Calculated properties

TaNb2N3 in P63/mmc by r²SCAN -> average volume per atom 10.6 Å³/atom
hexagonal TiS in P6̄m2 by r²SCAN -> average volume per atom 14.8 Å³/atom; vs measured: TiS (R-3m): volume = 14.86 Å³/atom (diffraction)
Cs₂AgBiBr₆ double perovskite by LAK -> average volume per atom 37.6 Å³/atom
trigonal ZnSe in P3m1, +3% biaxial strain in the (0001) plane by r²SCAN -> average volume per atom 23.7 Å³/atom; vs measured: unstrained ZnSe (F-43m): volume = 22.76 Å³/atom (diffraction)
monoclinic CsLiZrBr₄Cl₂ in C2 by AM05 -> average volume per atom 36.7 Å³/atom
rock-salt ScN by PET-OMat-S (machine-learned potential) -> average volume per atom 11.5 Å³/atom; vs measured: volume = 11.39 Å³/atom (diffraction)
triclinic InBiTa₂O₈ in P1̄ by PBEsol -> average volume per atom 12.7 Å³/atom
PbCd3S4 in Cm by r²SCAN -> average volume per atom 26.1 Å³/atom